First-principles data

At the r²SCAN level, a neutral C vacancy in TiCrAlC (P-6m2) (32-atom cell) shows an average outward displacement of the defect's nearest neighbors of 0.030 angstrom and a greatest distance moved by any host atom of 0.068 angstrom.
At the PBEsol level, niobium replacing rhodium (NbRh) in CsCl-type InRh (Pm-3m) (substitution level 1/16) shows a D(E) averaged from about 0.4 eV below to about 0.4 eV above E_F of 0.511 states/eV per atom.
At the r2SCAN+D3(BJ) level, arsenic replacing sulfur (AsS) in Zr3SSe4Te (P3m1) (substitution level 1/4) (remark: doubtful: the average over energy may be far from the value at the Fermi level itself, and can even change the other way) shows a D(E) averaged from about 0.4 eV below to about 0.4 eV above E_F of 0.124 states/eV per atom.
According to PET-MAD-S 1.6 (machine-learned potential), Ta substituting for Zr in ZrCu5 (P6/mmm) (1 in 6) has an energy of substitution of 1.68 eV.
At the r2SCAN0 level, Sr2SiS4 (P21/m) shows a computed largest energy gap near the Fermi level of 4.936 eV and a computed E_LUMO − E_HOMO of 4.936 eV. As measured, it has an optical gap of 4.35 eV (roughly, the onset of absorption, at an unstated temperature, by diffuse reflectance, on a powder).
According to r²SCAN, the NiLaGe2 (001) surface (Pnma) (slab thickness = 5.2 Å) (remark: doubtful) has a D(E) averaged from about 0.2 eV below to about 0.2 eV above E_F of 0.448 states/eV per atom.
According to r²SCAN, a neutral Zr-on-Hf antisite in HfZrMnFe (F-43m) (32-atom cell, from the pure elements) (remark: doubtful: the cell may not be fully relaxed) has a formation energy E_f of -0.25 eV.
According to HSE06, sulfur replacing selenium (SSe) in ScYSe2 (R-3m) (substitution level 1/14) has a D(E) averaged from about 0.4 eV below to about 0.4 eV above E_F of 0.379 states/eV per atom.
At the HSE06 level, the Hg3S2Te (010) surface (Cc) (slab thickness = 19.4 Å) shows an ionisation energy of 5.65 eV.
At the HSE06 level, ordered Sr0.75Ca0.25ZnO2 (Pm) shows a computed bandgap of 3.83 eV.
At the PET-OMat-S (machine-learned potential) level, In4CoFe3Ti8 (P1) shows a compression modulus of 98 GPa.
At the LDA level, Pb substituting for Ti (site 1 of 4) in HfZr2Ti4N7 (R3m) (25% Pb) shows a D(E) averaged from about 0.4 eV below to about 0.4 eV above E_F of 0.286 states/eV per atom.